We ran r2SCAN+D3(BJ)-ATM on Al₂NP (space group R3m) (+1.6% [11̄00] uniaxial strain) and found that its energy relative to the unstrained cell is 2.040 meV/atom and its uniaxial stress, positive in tension is 2.769 GPa.
When tetragonal LaOBiS₂ is calculated with PBE+D3(BJ) (remark: without LO-TO splitting), the highest zone-center phonon is 492 cm-1.
We ran HSE06@PBE on hafnium zirconate (space group I4̄m2) and found that its calculated smallest direct gap is 6.287 eV.
When SrInVO4 (space group I4mm) is calculated with WC (remark: doubtful: the cells may be in different spin or electronic states, so their differences needn't come from the stated change), the density of states within about 0.2 eV of the Fermi level is 0.222 states/eV per atom.
When Sn₃GeTe₄ (space group R3m) (+1.2% (101̄0) biaxial strain) is calculated with PBEsol, the volume is 30.4 Å³/atom.
When PbGe2SiO8 (space group P2) (on the lattice of SnGe2SiO8) is calculated with HSE06@PBE, the calculated band gap is 2.91 eV.
We ran PBEsol on Ga₂InN₃ (space group Immm) and found that its bulk modulus is 206 GPa.
When CsCdSb (space group P4/nmm) is calculated with r2SCAN+D4, the density of states within about 0.2 eV of the Fermi level is 0.076 states/eV per atom, the shear modulus (Hill average) is 9.84 GPa, the Young's modulus (Hill average) is 25.48 GPa, the elastic constant C11 is 41.90 GPa, the elastic constant C12 is 10.09 GPa and the elastic constant C13 is 13.42 GPa.
We ran PBEsol on Ca2FeMoBi4 (space group P-4m2) (remark: doubtful: it includes the strain energy of another functional's geometry) and found that its formation energy is -0.12 eV/atom.
When anatase TiO2 (space group I41/amd) (+1.6% biaxial strain in the (100) plane, other dimensions held) is calculated with LDA+U, the electron effective mass is 0.65 m_e. Measurements on unstrained TiO2 (anatase, I41/amd) find an electron mass of 1 m_e (single crystal).
When WMo₃Te₈ (space group Imm2) is calculated with rev-vdW-DF2 (remark: doubtful), the hole mass (harmonic mean over directions) is 1.507 m_e.
When L12 Fe₃Pt (space group Pm3̄m) (+1% [001] uniaxial strain) is calculated with PET-OMat-S (machine-learned potential), the volume is 13.1 Å³/atom. In experiments on unstrained Fe3Pt (Pm-3m), the volume is 12.97 Å³/atom (diffraction).